Calculated properties

| Compound | measured | Functional | Remark | Highest-frequency Γ mode without LO–TO splitting [cm^-1] |
|---|---|---|---|---|
| tetragonal rutile tin dioxide | highest zone-centre phonon 779.2 cm⁻¹ (rutile, powder, Raman) | DFT-PBEsol | without LO-TO splitting | 733 |